| compound | space group | system | method | thermodynamic driving force for aqueous decomposition at pH 7 and a potential of 0.4 V [eV per atom] | atomic fraction lost to dissolution or gas evolution at pH 7 and 0.4 V (excluding O and H) [%] | volume of O-bearing solid corrosion products normalized to the volume of material consumed (pH 7, 0.4 V) |
|---|---|---|---|---|---|---|
| Na2PtH6 | Fm-3m | pH: 7 | a Pourbaix diagram (r2SCAN, with tabulated energies of ions and oxides) | 0.75 | 67 | 0.0 |